Computed values

We ran PBE0 on a neutral Mn vacancy in rutile MnF2 (space group P42/mnm) (24-atom cell) and found that its theoretical ε(lowest unoccupied) − ε(highest occupied) is 1.375 eV, its cell spin magnetic moment is 3.002 Bohr magnetons and its highest spin magnetic moment among all atomic sites is 4.654 Bohr magnetons. We ran PBEsol on a neutral Hf vacancy (site 1 of 2) in Hf4WC5 (space group R-3m) (30-atom cell) and found that its electronic DOS in a window of about ±0.4 eV centered on the Fermi energy is 0.281 states/eV per atom. We ran PBEsol on the (010) surface of RuVO4 (space group Cmmm) (6.6 Å film) and found that its work function is 6.33 eV. We ran r2SCAN on N substituting for B in Mo3B (space group Cmcm) (1 in 6) and found that its electronic DOS in a window of about ±0.4 eV centered on the Fermi energy is 0.611 states/eV per atom. When a Ga(Al)× center in cubic GaAl₃N₄ (space group P4̄3m) (32-atom supercell) is calculated with WC, the theoretical largest E_g near the Fermi energy is 3.281 eV and the theoretical ε(lowest unoccupied) − ε(highest occupied) is 3.281 eV. In the lab, Al0.75Ga0.25N (alloy, wurtzite, P63mc) shows a band gap of 5.25 eV (film, 300 K, deep-UV photoluminescence). We ran PBE on trigonal MgZnO₂ (space group P3m1) and found that its lattice parameter a is 3.298 Å and its lattice parameter c is 10.44 Å. We ran PBEsol on a Brᵢ× center in rhombohedral Ca₂NBr (space group R3̄m) (28-atom supercell, +2.25% in-plane biaxial strain, (0001)-oriented in the ordered crystal's frame) and found that its cell spin magnetic moment is 1 Bohr magnetons and its highest spin magnetic moment among all atomic sites is 0.598 Bohr magnetons. When a (110) slab of InAs (thickness ≈ 13 Å) is calculated with PBEsol, the lattice parameter a is 4.298 Å, the cell parameter along the b axis is 6.078 Å, the mean NN distance is 2.621 Å and the distance between the outermost atomic planes is 11.33 Å. When a (100) slab of orthorhombic Ag₃Sb (space group Pmmn) (7.2 Å thick) is calculated with PBE+D3(BJ) (remark: doubtful: it includes the strain energy of another functional's geometry), the surface energy is 0.97 J m-2. When a Ni(Mo)× center in trigonal MoNiP₂ (space group P3̄m1) (36-atom supercell, +0.8% in-plane biaxial strain, (0001)-oriented in the ordered crystal's frame) is calculated with PBEsol, the electronic DOS in a window of about ±0.4 eV centered on the Fermi energy is 0.347 states/eV per atom. We ran LDA on a V(S)× center (site 3 of 8) in trigonal NbW₂MoS₈ (space group P3m1) (36-site supercell, all Δμ = 0 relative to the elemental phases) (remark: doubtful: it includes the strain energy of another functional's geometry) and found that its ΔE_f is 3.14 eV. We ran PBEsol+D3(BJ) on the (10-10) surface of wurtzite ZnO (space group P63mc) (8.4 Å film) and found that its ionization energy is 5.80 eV. As measured, the (10-10) surface of ZnO (P63mc) has an ionisation energy of 7.82 eV ((10-10) face). When the (001) surface of CuZr2 (space group I4/mmm) (11.0 Å film) is calculated with r2SCAN, the surface energy is 2.31 J m-2. When triclinic In₂GaAl₃P₂N₄ (space group P1) is calculated with SevenNet-0 (machine-learned potential), the bulk elastic modulus is 99 GPa. When a (110) slab of Ca₂SrPBi (film thickness ~9 Å, plane indexed on the ordered lattice, As replacing the outermost Bi atoms) is calculated with revPBE+D3(BJ), the ionization energy is 3.34 eV. When AgInGe2O6 (space group R-3) is calculated with PBE+D3(BJ), the conduction-band effective mass is 0.31 m_e. We ran r2SCAN on C15 SrPt₂ and found that its electronic DOS in a window of about ±0.4 eV centered on the Fermi energy is 0.530 states/eV per atom. We ran r2SCAN on In substituting for Mo in WMoS4 (space group R3m) (1 in 4) (remark: doubtful: it includes the strain energy of another functional's geometry) and found that its substitution energy is 5.50 eV. When N substituting for S (site 2 of 3) in TaPtS3Se (space group P3m1) (1 in 12) is calculated with rev-vdW-DF2, the electronic DOS in a window of about ±0.4 eV centered on the Fermi energy is 0.361 states/eV per atom. We ran r2SCAN+D4 on a (100) slab of cotunnite-type CaH₂ (14.8 Å thick) and found that its ionization energy is 5.65 eV. When a two-dimensional structure of ZrSeTe is calculated with r2SCAN, the work function is 4.91 eV. When a Sc(Ga)× center (site 1 of 6) in triclinic ScAlGa₆O₁₂ (space group P1) (40-site supercell, all Δμ = 0 relative to the elemental phases) is calculated with PBEsol (remark: doubtful: it includes the strain energy of another functional's geometry), the ΔE_f is -4.30 eV. We ran MACE-MPA-0+D3(BJ) (machine-learned potential) on an In(Al)× center (site 1 of 2) in rhombohedral In₃Al₂As₅ (space group R3m) (40-site supercell, all Δμ = 0 relative to the elemental phases) and found that its ΔE_f is 0.34 eV. When a (112̄0) slab of rhombohedral TiNiSi₄ (space group R3̄m) (7.3 Å thick) is calculated with PBE, the work function is 4.54 eV.